Calculated properties

Crystal; Space group; Case; measured; Functional; Remark; Result
SnI4 (tin(IV) iodide); P-43m; -; SnI4 (Pa-3): volume 46.07 Å³/atom (diffraction); PET-OMAD-S+D3(BJ) (machine-learned potential); -; volume 38.3 Å³/atom
LaScCu2O2Te2; P4mm; -; -; GGA-PBEsol; doubtful: the cell is unstable against strain in DFT; "elastic constant C11 157.0 GPa; elastic constant C12 47.80 GPa; elastic constant C13 56.41 GPa; elastic constant C33 103.0 GPa; elastic constant C44 -8.14 GPa"
chalcopyrite AgGaSe2; I-42d; +2.4% uniaxial strain along [110]; unstrained AgGaSe2 (I-42d): volume 24.26 Å³/atom (diffraction); HSE06 hybrid DFT; -; volume 25.3 Å³/atom
CaPb2WO6 (calcium lead tungsten oxide); C2/m; -; -; GGA-PBEsol; -; formation energy -2.04 eV/atom